DFT results

Within rSCAN, the Hg-In compound HgIn in R3̄m (-1.5% isotropic strain within the (0001) plane) is found to have a theoretical band gap of 0.00 eV. Experiment gives unstrained HgIn (R-3m) a band gap of 0 eV (a metal, no gap). Within GW (G0W0@PBE), SnSi3C4 in P-43m (-1.2% uniaxial strain along [111]) is found to have a theoretical band gap of 2.38 eV. Within DFT-PBE, the Ca-Ni-Ga compound Ca₃Ni₂Ga₇ in R3̄m is found to have a volume of 18.6 Å³ per atom. demicheleite-(Cl) (bismuth thiochloride) in Pnma (+3% isotropic strain within the (001) plane) was studied in DFT (LDA), where its theoretical band gap equals 1.51 eV. When unstrained BiSCl (SbSI type, Pnma) is measured, the band gap is 1.89 eV. Sr₄AlGa₃Si₄H₄ in P3m1 was studied in DFT-r2SCAN, where its volume equals 18.8 Å³ per atom. Within DFT-PBE, CoTe in P63/mmc (+1.5% biaxial strain in the (0001) plane) is found to have a strain normal to the (0001) plane of -1.111 %. w-boron nitride ((0001) in-plane biaxial strain of +3%, no out-of-plane cell relaxation) was studied in PBE0@PBE, where its theoretical smallest direct gap equals 10.15 eV. In the lab, BN (hexagonal layered, P63/mmc) shows a smallest direct gap of 6.36 eV (film, 300 K, photocurrent excitation spectroscopy). Within r2SCAN+rVV10, Sn₅Ge₃O₈ in Imm2 (+2.25% isotropic strain within the (001) plane) is found to have a longest distance from Ge to its first shell of neighbours of 2.084 Å and a strain normal to the (001) plane of -1.544 %. Within DFT-PBEsol, HfZrO₄ (hafnium zirconate) in P4̄m2 (ε_[001] = +1.6%, uniaxial) (remark: without LO-TO splitting) is found to have a top optical phonon of 659 cm⁻¹. Ge₃Sn in P6₃mc was studied in DFT-PBEsol, where its density equals 5.436 g/cm³, its mean distance to the nearest neighbour equals 2.505 Å, its lattice constant a equals 4.166 Å, its lattice constant c equals 13.68 Å and its mean distance from the Sn site to its 4 nearest neighbours equals 2.609 Å. Within DFT-PBE, an atomically thin sheet of SnScSbTe₄ is found to have a mean distance to the nearest neighbour of 3.017 Å, a height between the outermost atoms of 10.88 Å, a lattice constant a of 4.320 Å and a mean distance from the Sc site to its 6 nearest neighbours of 2.990 Å. Within SevenNet-l3i5 (machine-learned potential), Cu4GeSiO8 in P3m1 is found to have a lowest optical phonon at the zone centre (negative if imaginary) of -141.6 cm⁻¹. Within DFT-PBE, LaIrSi-type BaPtAs is found to have a theoretical band gap of 0.00 eV. HfSi₄CGe₄ in R3m (under 7.5 GPa) was studied in DFT-PBEsol, where its density of states within about 0.2 eV of the Fermi level equals 0.390 states/eV per atom. Within HSE06@PBE, AlBN₂ in P3̄m1 is found to have a theoretical band gap of 3.40 eV. In₂ScAlO₆ (indium scandium aluminum oxide) in P6̄m2 was studied in DFT-PBEsol, where its bulk modulus equals 179 GPa. TaNb₃S₄Se₄ in P3m1 (+1.2% isotropic strain within the (0001) plane) was studied in PBE+D3(BJ), where its strain normal to the (0001) plane equals -0.611 %. HfTi₃Si₄ (hafnium titanium silicide) in P2₁/m (-1.5% isotropic strain within the (001) plane) was studied in DFT-PBE, where its volume equals 15.2 Å³ per atom. stishovite (SiO2) in P42/mnm was studied in optB88-vdW, where its mean electron mass equals 0.44 electron masses. In experiments on SiO2 (amorphous), the electron mass is 0.5 m_e (film, tunnelling effective mass, thermally grown thin oxide, Fowler-Nordheim tunnelling). Within DFT-PBE, K₃TaNb₂O₉ (potassium tantalum niobium oxide) in Cm ((100) in-plane biaxial strain of +2%, no out-of-plane cell relaxation) is found to have a theoretical band gap of 2.22 eV. Within DFT-PBEsol, Mg₂SnGeN₄ in Pc is found to have a shortest distance from N to its first shell of neighbours of 1.866 Å and a longest distance from N to its first shell of neighbours of 2.118 Å. Within DFT (LDA), Sn2Ge5Pb in P3m1 is found to have a density of states within about 0.2 eV of the Fermi level of 0.246 states/eV per atom. Within MACE-MPA-0 (machine-learned potential), Au₃In₃N₂Sb₂ in P4mm (under 2 GPa) is found to have a volume of 20.5 Å³ per atom. An atomically thin sheet of MoWTe₃S was studied in DFT-r2SCAN, where its ionization potential equals 5.03 eV. Mn₃CuAs₂ (manganese copper arsenide) in P4mm (uniaxial [110] strain of +3.6%, laterally clamped) was studied in DFT (LDA), where its net moment equals 1.20 μB per atom. Within EAM (force field), the Ni-Fe compound NiFe in Fmmm (ε_[100] = -1%, uniaxial) is found to have an energy relative to the unstrained cell of 0.599 meV/atom and a uniaxial stress, positive in tension of -1.656 GPa. zinc blende ZnSe ((001) in-plane biaxial strain of +3%, no out-of-plane cell relaxation) was studied in DFT-r2SCAN, where its energy relative to the unstrained cell equals 15.45 meV/atom and its mean in-plane stress, positive in tension equals 3.804 GPa. Within PBE+U, K2MnVF8 in P2/c is found to have a volume of 15.3 Å³ per atom. GaAlNBi in Pmm2 was studied in revTPSS, where its density of states within about 0.2 eV of the Fermi level equals 0.346 states/eV per atom. La₂GeBr₂ in R3̄m was studied in DFT (LDA) (remark: doubtful: it includes the strain energy of another functional's geometry), where its energy of formation equals -1.66 eV per atom. Within DFT-r2SCAN, NbTiMoN3 in Amm2 (-0.8% biaxial strain in the (001) plane) is found to have a volume of 10.1 Å³ per atom. CrSe₂ (chromium diselenide) in P3̄m1 (+0.75% isotropic strain within the (0001) plane) was studied in DFT-r2SCAN, where its net moment equals 0.77 μB per atom.